compound  space group  functional  remark  formation energy per atom [eV atom⁻¹]  observed
quartz-type GeO₂  -  DFT-r2SCAN  -  -1.78  formation enthalpy -550 kJ/mol (298 K, thermochemical tables)
orthorhombic La₂PSbY  Pmc2₁, #26  DFT-HSE06  doubtful: it includes the strain energy of another functional's geometry  -1.31  -
AuInTe2  I-42m  r²SCAN+SOC  -  -0.32  -
TaSn  P213  r²SCAN+SOC  -  0.04  -
tetragonal Ru₅SiTi₄  P4/mmm, #123  r²SCAN+SOC  doubtful: it includes the strain energy of another functional's geometry  -0.83  -
orthorhombic AsCuGa₂Se₂  Cmc2₁, #36  MACE-MPA-0 (machine-learned potential)  -  -0.35  -
tetragonal RhRu₄Ti₅  P4/mmm, #123  optB88-vdW  doubtful: it includes the strain energy of another functional's geometry  -0.80  -
In3GaAs4  P3m1  rev-vdW-DF2  doubtful: it includes the strain energy of another functional's geometry  -0.18  -
tetragonal CrKLiO₄  I-4, #82  DFT-PBEsol  -  -2.04  -
trigonal AlGaIn₄Sb₆  P3m1, #156  DFT (LDA)  -  -0.11  -
lapieite (CuNiS₃Sb)  -  DFT (LDA)  doubtful: it includes the strain energy of another functional's geometry  -0.38  -
cubic RhSbY  F-43m, #216  DFT-r2SCAN  -  -1.07  -